In experiments on ZrSiO4 (I41/a), the volume is 10.09 Å³/atom (diffraction). Within GGA-PBEsol, scheelite-type zirconium silicate is found to have a V/N of 9.8 Å³ per atom.
In experiments on unstrained Ni3Sn2S2 (R-3m), the volume is 16.25 Å³/atom (diffraction). Within PET-OMat-S (machine-learned potential), shandite-type Ni3Sn2S2 (#166) (under biaxial strain of -0.75% in the (0001) plane) is found to have a V/N of 16.5 Å³ per atom.
In the lab, unstrained Ca2ZnN2 (I4/mmm) shows a volume of 16.26 Å³/atom (diffraction). Within GGA-PBE, calcium zinc nitride (Ca2ZnN2) (#139) (under biaxial strain of +1.6% in the (001) plane) is found to have a V/N of 16.8 Å³ per atom.
Experimentally, Sn (Fd-3m) has a volume of 34.19 Å³/atom (diffraction). alpha-tin was studied in GFN1-xTB (tight binding), where its V/N equals 34.4 Å³ per atom.